revPBE+D3(BJ) predicts that AuCuSn2 in P-3m1 has a lowest optical phonon frequency at Γ (imaginary shown as negative) of 90.98 cm⁻¹.

PBE predicts that RhCo in Pm-3m (remark: without LO-TO splitting) has a maximum zone-center phonon frequency (no LO-TO splitting) of 186 cm⁻¹.

PET-OMat-S (machine-learned potential) gives ordered Ge0.625Sn0.375 in P3m1 (-2.4% uniaxial strain along [0001]) a total energy per atom referenced to zero strain of 5.051 meV per atom and a uniaxial tensile stress (negative in compression) of -2.350 GPa.

PBE predicts that Ca2HfGeO6 in P4/mmm (remark: doubtful) has a harmonic average of the effective mass of holes over crystal directions of 1.388 m_0.

r2SCAN predicts that ordered Si0.25Ge0.75O2 in C2 (+3% uniaxial strain along [100]) has an electron band mass of 0.50 m_0.

PBEsol gives ordered Mg0.5Zn0.5O in Amm2 a V/N of 9.5 Å^3/atom.

rSCAN predicts that AuBiSSe in R3m (at 3 GPa) has an electron band mass of 0.22 m_0.

revPBE+D3(BJ)+U predicts that delafossite LaCuO2 (remark: without LO-TO splitting) has a maximum zone-center phonon frequency (no LO-TO splitting) of 618 cm⁻¹. Measurements on LaCuO2 (R-3m) find a highest zone-centre phonon of 652 cm⁻¹ (3-layer polytype, powder, Raman).

PET-OMat-S (machine-learned potential) gives ordered Ta0.6Nb0.4C in C2/m a K_0 of 302 GPa.

PBEsol gives ordered CoGe0.5Si0.5 in P21 (+0.75% shear strain between [010] and [001]) a ⟨d_NN⟩ of 2.320 Å, a smallest first-neighbour distance of germanium of 2.341 Å and a longest center-to-vertex distance in the Ge coordination polyhedron of 2.813 Å.

PBE predicts that Zn6B2C3O3 in Pmm2 (at 3 GPa) has a V/N of 11.5 Å^3/atom.

r2SCAN predicts that HfGe3O8 in Cmmm (-3.6% biaxial strain in the (001) plane, other dimensions held) has a calculated direct band gap of 3.421 eV.

LDA predicts that WMoO6 in P4/nmm has an E_f of -2.40 eV/atom.

revTPSS predicts that ordered Si0.5Sn0.5 in Cm (+3% biaxial strain in the (001) plane, other dimensions held) (remark: doubtful) has a density of states within about 0.4 eV of the Fermi energy of 0.443 states/eV per atom and a total energy per atom referenced to zero strain of 15.89 meV per atom.

PBEsol predicts that zincblende gallium phosphide has a V/N of 20.1 Å^3/atom. In experiments on it, the volume is 20.24 Å³/atom (diffraction).

PBE predicts that HfSnSi2O8 in Pmmm (remark: without LO-TO splitting) has a maximum zone-center phonon frequency (no LO-TO splitting) of 882 cm⁻¹.

r2SCAN predicts that ZnHg5S6 in Pm (remark: doubtful: it includes the strain energy of another functional's geometry) has an E_f of -0.34 eV/atom.

HSE06@PBE predicts that Lu2TaNbO8 in Immm (+2.4% uniaxial strain along [001]) has a calculated electronic band gap of 4.43 eV.

SevenNet-0 (machine-learned potential) predicts that HfWTi2O8 in Cmm2 (remark: without LO-TO splitting) has a maximum zone-center phonon frequency (no LO-TO splitting) of 707 cm⁻¹.

PBE+U gives AgTl4MnF9 in Pmc21 a highest spin magnetic moment among all atomic sites of 3.000 μ_B.

r²SCAN+D3(BJ) gives arsenic sulfoiodide in Pnma (-2% biaxial strain in the (001) plane) a V/N of 26.7 Å^3/atom.

mBJ gives GaAlBN3 in P3m1 an electron band mass of 0.33 m_0.

MACE-MPA-0 (machine-learned potential) gives strontium titanate in P63/mmc an E_f of -3.25 eV/atom. Experiment gives SrTiO3 (perovskite, Pm-3m) a formation enthalpy of -1653 kJ/mol (galvanic cell measurements).

r2SCAN predicts that rock-salt HfC in Fm-3m has a density of states within about 0.2 eV of the Fermi energy of 0.120 states/eV per atom.

PBE gives ScRu3Fe3P4 in P-6m2 a V/N of 12.8 Å^3/atom.

PBEsol predicts that Sn2CGe in R3m has a density ρ of 6.133 g/cm^3, a ⟨d_NN⟩ of 2.317 Å, an a of 3.901 Å, a unit-cell edge length c of 19.85 Å and a d_avg (Sn site to first-shell neighbours) of 2.299 Å.

PBE gives Ba2ZnBiSb in Ima2 (+1.2% biaxial strain in the (100) plane) a calculated electronic band gap of 0.27 eV.

PBEsol predicts that rutile tungsten dioxide (remark: doubtful) has a density of states within about 0.4 eV of the Fermi energy of 0.240 states/eV per atom.

PBE predicts that KHfPBr2 in P-6m2 has a V/N of 31.7 Å^3/atom.

PBE predicts that Al2GaPAs2 in Immm (at 2 GPa) has a density of states within about 0.2 eV of the Fermi energy of 0.386 states/eV per atom.

PBE gives Nd2Pt3Ni4In16 in Cmmm an a of 12.17 Å, a lattice parameter b of 20.23 Å and a unit-cell edge length c of 4.420 Å.

LAK gives Ba3Sc2O5F2 in I4/mmm a V/N of 16.3 Å^3/atom.